Computed values

We ran GGA-PBE on Ag1 Cu2 Ni1 (No. 164) and found that its lowest zone-center optical phonon frequency (negative if imaginary) is 58.41 1/cm.

We ran GGA-PBEsol on In replacing Ge (site 1 of 2) in Ge2 N4 Si1 (No. 9) (sublattice concentration 1/8) and found that its ΔE_sub is 2.66 eV.

We ran r²SCAN on Al5 As3 P2 (No. 160) and found that its lattice parameter a is 3.955 Å and its cell length c is 48.45 Å.

When Ag1 Cu1 I1 Li1 S3 Te1 (No. 1) is calculated with PBE+D3 (remark: doubtful: it includes the strain energy of another functional's geometry), the mixing energy relative to Li2CuTeS3I and CuAg2TeS3I in the Cm structure is 0.423 meV atom⁻¹.

When L21 TiCo2Mn (110) (slab thickness = 8.3 Å) is calculated with PW91 (remark: doubtful), the net magnetic moment μ is 1.07 μB/atom.

We ran GGA-PBE on Heusler Ni2MnSn (110) (No. 225) (slab thickness = 6.4 Å) and found that its DOS within ~0.2 eV of EF is 0.616 states/eV per atom, its spin polarization near the Fermi level is -15.82 % and its largest local magnetic moment (spin contribution) is 3.843 Bohr magnetons.

We ran PBE+D3 on Se1 Te1 Zn2 (11-20) (No. 156) (slab thickness = 6.2 Å) and found that its E_vac − E_VBM is 5.61 eV.

When a neutral vacancy on the Si sublattice (site 5 of 9) in Ge1 Si9 (No. 1) (30-atom simulation cell, Ge-rich chemical potentials) is calculated with PET-MAD-S 1.6 (machine-learned potential), the ΔEf is 3.83 eV.

When Cr1 Hf1 N3 Zr1 (No. 107) is calculated with PET-OMat-S (machine-learned potential), the E_form is -1.34 eV/atom.

When Nb2 O8 Ta1 W1 (No. 35) is calculated with GGA-PBE (remark: doubtful: it includes the strain energy of another functional's geometry), the E_form is -2.41 eV/atom.

We ran PW91 on C1 N1 Ta2 (100) (No. 44) (slab thickness = 4.5 Å) (remark: doubtful: it includes the strain energy of another functional's geometry) and found that its surface energy γ is 3.09 J/m².

When a neutral Si vacancy in SnSiO4 (Cmmm) (24-atom cell) is calculated with r²SCAN, the total spin moment per cell is 3.999 Bohr magnetons and the largest local magnetic moment (spin contribution) is 0.533 Bohr magnetons.

When the (10-10) surface of CSi2 (P-3m1) (8.3 Å film) is calculated with PET-OMat-S (machine-learned potential), the surface energy γ is 1.34 J/m².

We ran GGA-PBEsol on Hf substituting for In (site 1 of 2) in In2Ga2AlP5 (Cm) (1 in 6) and found that its calculated largest spacing between adjacent energy levels near the Fermi level is 0.829 eV and its calculated occupied-unoccupied gap is 0.000 eV.

We ran PBE+D4 on Ga1 N1 (remark: doubtful: it includes the strain energy of another functional's geometry) and found that its E_form is -0.60 eV/atom. In experiments on it, the formation enthalpy is -37.7 kcal/mol (standard heat of formation extracted from N2 equilibrium pressure curve, equilibrium N2 pressure).

We ran LDA on Co1 Ni1 Si4 (101) (No. 123) (slab thickness = 6.2 Å) (remark: doubtful: it includes the strain energy of another functional's geometry) and found that its surface energy γ is 1.66 J/m².

When a sheet of TiSn2Se6 (C2/m) (1 layer) is calculated with PBE+D3(BJ), the cleaving energy is 0.41 J/m².

When Ba1 Sn5 (11-20) (No. 191) (slab thickness = 8.0 Å) is calculated with LDA (remark: doubtful), the DOS within ~0.2 eV of EF is 0.709 states/eV per atom.

When a 2D sheet of Hf1 S1 Se1 (No. 12) (thickness of 2 layers) is calculated with optB88-vdW, the electron effective mass m* is 0.50 m_e.

When a (110) slab of In1 P1 (thickness ≈ 8 Å) is calculated with RPBE+D3, the calculated minimum direct band gap is 1.397 eV.

We ran RPBE on Ir1 Ru2 (100) (No. 71) (slab thickness = 5.4 Å) and found that its work function Φ is 4.25 eV.

When rutile TiO2 (110) (slab thickness = 13.0 Å) is calculated with Buckingham (force field), the surface energy γ is 1.77 J/m². In the lab, TiO2 (rutile, P42/mnm) shows a mean surface energy of 2.2 J/m² (surface enthalpy).

When the (110) surface of NaLiCl2 (P4/mmm) (13.4 Å film) is calculated with GGA-PBEsol, the surface energy γ is 0.13 J/m².

When a neutral vacancy on the Se sublattice (3-fold site) in a sheet of S1 Sb4 Se2 Te3 (20-atom simulation cell) is calculated with GGA-PBEsol (remark: doubtful), the electron affinity χ is 4.19 eV.

We ran HSE06@PBE on Si (001) (d_slab = 10.9 Å, hydrogen termination) and found that its calculated minimum direct band gap is 1.821 eV. Experiment gives bulk Si (Fd-3m) a smallest direct gap of 3.29 eV (single crystal, 300 K, low-field Schottky-barrier electroreflectance).

We ran GGA-PBE on ilmenite-type MnNiO3 (0001) (No. 148) (slab thickness = 18.2 Å) (remark: not the ground state) and found that its work function Φ is 4.93 eV.

When a 2D sheet of Sb2 Se2 Te1 is calculated with GGA-PBEsol, the E_vac − E_VBM is 5.57 eV.

When Ga1 Nb1 O4 (No. 65) is calculated with GGA-PBEsol, the lattice parameter a is 6.481 Å, the unit cell dimension b is 6.690 Å, the cell length c is 3.014 Å, the mass density is 5.760 g/cm³, the nearest-neighbor distance averaged over all atoms is 1.975 Å and the shortest interatomic distance is 1.969 Å.

We ran r²SCAN on AuCu3-type LaBi3 and found that its highest Γ-point phonon frequency of the simulation cell is 93.67 1/cm.

When the (100) surface of CdZn4S5 (I-4m2) (7.8 Å film) is calculated with GGA-PBE, the surface energy γ is 0.39 J/m².

We ran GGA-PBEsol on Cu and found that its lattice parameter a is 3.562 Å, its mass density is 9.337 g/cm³, its nearest-neighbor distance averaged over all atoms is 2.519 Å and its shortest interatomic distance is 2.519 Å. Experimentally, it has a = 3.61 Å (cubic) and a density of 8.95 g/cm³ (fcc, 293 K).

We ran GGA-PBEsol on K1 Ni2 Se2 (100) (No. 139) (slab thickness = 3.9 Å) and found that its surface energy γ is 0.40 J/m².